First-principles data

At the r²SCAN+rVV10 level, As<sub>5</sub>Ge<sub>3</sub>Sc in P3m1, trigonal shows a volume of 22.6 Å³ per atom.

At the r²SCAN+rVV10 level, ordered ZnTe<sub>0.6</sub>Se<sub>0.4</sub> in P2<sub>1</sub>, monoclinic shows a volume of 25.7 Å³ per atom.

At the r²SCAN+rVV10 level, ordered W<sub>0.5</sub>Mo<sub>0.5</sub>N<sub>2</sub> in Pmmn, orthorhombic shows a volume of 9.4 Å³ per atom.

According to r2SCAN meta-GGA, Cr<sub>2</sub>InNi in P4mm, tetragonal has a volume of 14.7 Å³ per atom.

According to r2SCAN meta-GGA, Zr3TaOs3Si2 in P-62m has a volume of 17.0 Å³ per atom.

According to r2SCAN meta-GGA, Ir<sub>2</sub>O<sub>6</sub>Ti in P4<sub>2</sub>/mnm, tetragonal has a volume of 10.6 Å³ per atom.

According to r2SCAN meta-GGA, AlInO<sub>5</sub>Sr<sub>2</sub> in P2<sub>1</sub>/c, monoclinic has a volume of 14.1 Å³ per atom.

In experiments on KSbZn (P63/mmc), the volume is 31.24 Å³/atom (diffraction). According to r²SCAN+rVV10, KSbZn in P6<sub>3</sub>/mmc, hexagonal has a volume of 30.4 Å³ per atom.